[DFT-PBEsol] AgCo (Pm-3m): ΔH_f = 0.58 eV atom⁻¹
[DFT-PBE] fresnoite (Ba2O8Si2Ti), +4.5% biaxial strain in the (001) plane, other dimensions held: orientationally averaged effective hole mass (harmonic average) = 2.973 m0, strain energy E_s = 43.78 meV/atom, average in-plane stress (tensile positive) = 9.685 GPa
[DFT (LDA)] As3In5P2 (Cm): volume per atom = 26.6 Å^3/atom
[rev-vdW-DF2] AuAlS2 (P4/mmm): lattice parameter a = 3.698 Å, unit-cell parameter c = 5.116 Å, mass density = 6.836 g/cm3, mean nearest-neighbor separation = 2.558 Å, shortest Au nearest-neighbour distance = 2.558 Å, d_max from Au to its first coordination shell = 2.615 Å
[rigid-ion Morse (force field)] TiSiO4 (F-43m), -1.5% biaxial strain in the (001) plane: strain energy E_s = 2.570 meV/atom, average in-plane stress (tensile positive) = -1.385 GPa
[PBE+D3] wurtzite cadmium telluride (P6_3mc): lowest ω_opt(Γ) (< 0 if imaginary) = 23.05 1/cm
[DFT-PBEsol] PtSi (Fm-3m): ΔH_f = -0.36 eV atom⁻¹ [experiment: PtSi (Pnma): formation enthalpy -120 kJ/mol (298.15 K)]
[DFT-PBEsol] C4Ta2TiV (P2/m): ΔH_f = -0.69 eV atom⁻¹